DFT results

At the LDA+SOC level, a slab model of the (001) surface of lanthanum monoselenide (slab thickness of about 9 Å) shows a theoretical E_gap of 0.00 eV. At the HSE06@PBE level, orthorhombic silver indium telluride (space group Fdd2) shows a theoretical E_gap of 0.87 eV. As measured, AgInTe2 (I-42d) has a band gap of 1.03 eV. At the PBE+D3(BJ) level, the rutile germanium dioxide (001) surface (space group P4₂/mnm) (10.2 Å thin film) shows a theoretical E_gap of 0.44 eV. Experiment gives bulk GeO2 (rutile, P42/mnm) an optical gap of 5.35 eV (direct-allowed transition). According to PBE+D3, the rhombohedral AgLaO₂ (112̄0) surface (space group R3̄m) (5.8 Å thin film) has a theoretical E_gap of 2.14 eV. At the HSE06 level, double perovskite Cs2AgInBr6 (space group Fm-3m) shows a theoretical E_gap of 1.17 eV. In the lab, it shows an optical gap of 2.36 eV (powder, diffuse reflectance). At the LDA level, a freestanding sheet of tetragonal tin monoxide (1L) shows a theoretical E_gap of 2.99 eV. In the lab, SnO (P4/nmm) shows an optical gap of 4.2 eV (nanostructure, 1 layer, electron energy-loss onset). At the GLLB-SC level, monoclinic Zn₃CdS₃Te (space group Cm) shows a theoretical E_gap of 0.76 eV. At the GFN1-xTB (tight binding) level, tetragonal B₂PN (space group P4/mmm) shows a theoretical E_gap of 0.00 eV. According to rSCAN, the ferroelectric orthorhombic hafnium oxide (010) surface (5.1 Å thin film) has a theoretical E_gap of 3.90 eV. In the lab, bulk HfO2 (phase not stated) shows a band gap of 5.5 eV (bulk). At the PBE+D3(BJ) level, a freestanding sheet of rhombohedral GaInSSe (space group R3m) (1L) shows a theoretical E_gap of 1.88 eV. At the GGA-PBEsol level, monoclinic Si₃Ge₃N₈ (space group Pm) shows a theoretical E_gap of 3.23 eV. At the LDA level, the trigonal Al₂InAsSb₂ (112̄0) surface (space group P3m1) (6.6 Å thin film) shows a theoretical E_gap of 0.28 eV. According to TPSS, cubic In₄AsN₃ (space group Pm3̄m) has a theoretical E_gap of 0.00 eV. At the PBE0@PBE level, the (001) facet of chlorargyrite (silver chloride) (21.8 Å thin film) shows a theoretical E_gap of 3.19 eV. Experimentally, bulk AgCl (Fm-3m) has a band gap of 3.33 eV. At the optB88-vdW level, a slab model of the (0001) surface of copper (slab thickness of about 14 Å) shows a theoretical E_gap of 0.00 eV. At the r²SCAN level, monoclinic HfZrBr₄Cl₂ (space group C2/m) shows a theoretical E_gap of 0.00 eV. At the MS2 level, diamond cubic silicon (space group Fd3̄m) shows a theoretical E_gap of 1.09 eV. Experiment gives it a band gap of 1.12 eV (diamond structure). According to rev-vdW-DF2, a freestanding sheet of tetragonal zirconium silicon telluride (space group P4/nmm) (2-layer slab) has a theoretical E_gap of 0.00 eV. At the PBE+D3(BJ) level, the trigonal copper indium sulfide (112̄0) surface (space group P3m1) (7.9 Å thin film) shows a theoretical E_gap of 0.35 eV. As measured, bulk CuInS2 (I-42d) has a band gap of 1.53 eV (bulk). According to HSE06@PBE, the (001) surface of reidite (ZrSiO4) (space group I41/a) (7.8 Å film) has a theoretical E_gap of 6.30 eV. As measured, bulk ZrSiO4 (amorphous) has a band gap of 6.0 eV. According to PBE+D3(BJ), a freestanding sheet of rhombohedral Ga₂TeSe (space group R3m) (2-layer slab) has a theoretical E_gap of 0.91 eV. When GaTe0.5Se0.5 (alloy, monoclinic, C2/m) is measured, the band gap is 1.8 eV (nanostructure, photoluminescence). At the PBE0+D3(BJ) level, the tetragonal InScY₂N₄ (100) surface (space group I4̄m2) (4.8 Å thin film) shows a theoretical E_gap of 2.62 eV. At the GGA-PBE level, Y4O4BrCl3 (space group I4mm) shows a theoretical E_gap of 4.89 eV. According to HSE06@PBE, a freestanding sheet of monoclinic Sn₂SSe₃ (space group Cm) (3-layer slab) has a theoretical E_gap of 1.37 eV. According to vdW-DF-cx, orthorhombic NbVS₄ (space group Cmmm) has a theoretical E_gap of 0.00 eV. At the HSE06 level, Ca4AsSbO (space group I4mm) shows a theoretical E_gap of 1.86 eV. According to WC, a sheet of Si3H (space group P-3m1) (1 layer) has a theoretical E_gap of 0.82 eV. According to HSE06@PBE, GeHf2O6 (space group C222) has a theoretical E_gap of 5.98 eV. At the LAK level, the (10-11) surface of trigonal Te (space group P3221) (8.4 Å film) shows a theoretical E_gap of 0.00 eV. Experimentally, bulk Te (P3121) has a band gap of 0.33 eV (0 K). According to vdW-DF-cx, the rhombohedral SnPbSSe (112̄0) surface (space group R3m) (4.2 Å thin film) has a theoretical E_gap of 1.34 eV. At the HSE06@PBE level, a freestanding sheet of monoclinic Mo₄SSe₇ (space group Cm) (2-layer slab) shows a theoretical E_gap of 1.63 eV. According to GGA-PBEsol, rhombohedral ZrCu (space group R3̄m) has a theoretical E_gap of 0.00 eV.